{"formula": "Ca3Sn2O7", "sg": "Cmc21", "xc": "DD-r2SCANH", "calculated widest gap in the density of states around E_F [eV]": 5.610, "calculated gap between the highest occupied and lowest unoccupied levels [eV]": 5.610}
{"formula": "TiSrP2O8", "sg": "No. 15", "xc": "GGA-PBEsol", "calculated widest gap in the density of states around E_F [eV]": 2.889, "calculated gap between the highest occupied and lowest unoccupied levels [eV]": 2.889, "experimental value": "TiSrP2O8 (phase not stated): optical gap 3.6 eV (UV absorption edge, UV-Vis absorption)"}
{"formula": "stannite copper zinc germanium sulfide", "sg": "No. 121", "case": "Rh on the Cu site (Rh_Cu), 1 in 8", "xc": "DD-r2SCANH", "remark": "doubtful: a hybrid seldom loses a moment, so this one has probably kept a false state from its start", "calculated widest gap in the density of states around E_F [eV]": 0.337, "calculated gap between the highest occupied and lowest unoccupied levels [eV]": 0.000, "total magnetization of the cell [Bohr magnetons]": 0.000, "largest local magnetic moment (spin contribution) [Bohr magnetons]": 0.000, "experimental value": "undoped Cu2ZnGeS4 (stannite, I-42m): band gap 2.25 eV (300 K, direct)"}
{"formula": "SnGe2Si5", "sg": "No. 1", "xc": "HSE06", "calculated widest gap in the density of states around E_F [eV]": 0.614, "calculated gap between the highest occupied and lowest unoccupied levels [eV]": 0.614}
{"formula": "MgPbF6", "sg": "R-3", "case": "Bi substituting for Pb, 1 in 4", "xc": "DD-RSH-CAM", "remark": "doubtful", "calculated widest gap in the density of states around E_F [eV]": 4.307}
{"formula": "InGa7As8", "sg": "Pm", "case": "Ge substituting for Ga (site 2 of 7), 1 in 14", "xc": "HSE06", "calculated widest gap in the density of states around E_F [eV]": 0.295, "calculated gap between the highest occupied and lowest unoccupied levels [eV]": 0.000}
{"formula": "CaTiO3 (calcium titanate)", "sg": "No. 148", "case": "neutral native O interstitial (O_i), 40-atom cell", "xc": "GGA-PBEsol", "calculated widest gap in the density of states around E_F [eV]": 3.280, "calculated gap between the highest occupied and lowest unoccupied levels [eV]": 3.280, "experimental value": "undoped CaTiO3 (orthorhombic perovskite, Pnma): band gap 3.62 eV (powder, 300 K, UV-vis diffuse reflectance)"}
{"formula": "Pb2CdSe3", "sg": "P-3m1", "case": "neutral Pb-on-Cd antisite, 24-atom cell", "xc": "r²SCAN", "calculated widest gap in the density of states around E_F [eV]": 0.498, "calculated gap between the highest occupied and lowest unoccupied levels [eV]": 0.498}
{"formula": "LiCaGaF6", "sg": "P312", "case": "neutral F interstitial, 27-atom cell", "xc": "HISS", "remark": "doubtful", "calculated widest gap in the density of states around E_F [eV]": 5.170}
{"formula": "AgK2Rb3Sb2", "sg": "No. 166", "xc": "GGA-PBEsol", "calculated widest gap in the density of states around E_F [eV]": 0.819, "calculated gap between the highest occupied and lowest unoccupied levels [eV]": 0.819}
{"formula": "Mo2Se3Te", "case": "S substituting for Se (site 2 of 3) in a sheet, 1 in 18", "xc": "HSEsol", "calculated widest gap in the density of states around E_F [eV]": 1.792, "calculated gap between the highest occupied and lowest unoccupied levels [eV]": 1.792}
{"formula": "ZrSiO4 (zirconium silicate)", "sg": "No. 141", "case": "Ce on the Zr site (Ce_Zr), 1 in 6", "xc": "PBEsol0", "calculated widest gap in the density of states around E_F [eV]": 4.706, "calculated gap between the highest occupied and lowest unoccupied levels [eV]": 4.706, "experimental value": "undoped ZrSiO4 (body-centred tetragonal, I41/amd): band gap 6.5 eV (approximate experimental value)"}
{"formula": "CuLaS2", "sg": "No. 14", "case": "Cd on the Cu site (Cd_Cu), 25% Cd", "xc": "r2SCAN+D3(BJ)-ATM", "calculated widest gap in the density of states around E_F [eV]": 0.727, "calculated gap between the highest occupied and lowest unoccupied levels [eV]": 0.000}
{"formula": "Cd2KRbAs2", "sg": "No. 164", "case": "neutral vacancy on the Rb sublattice (V_Rb), 24-atom cell", "xc": "HSE06", "calculated widest gap in the density of states around E_F [eV]": 0.521, "calculated gap between the highest occupied and lowest unoccupied levels [eV]": 0.000}
{"formula": "CdPb3Te4", "sg": "No. 65", "case": "Tl on the Pb site (Tl_Pb) (site 2 of 2), 1 in 12", "xc": "HSE06", "calculated widest gap in the density of states around E_F [eV]": 0.217, "calculated gap between the highest occupied and lowest unoccupied levels [eV]": 0.000}
{"formula": "cubic hafnium pyrovanadate", "sg": "No. 205", "xc": "DD-RSH-CAM", "calculated widest gap in the density of states around E_F [eV]": 5.970, "calculated gap between the highest occupied and lowest unoccupied levels [eV]": 5.970}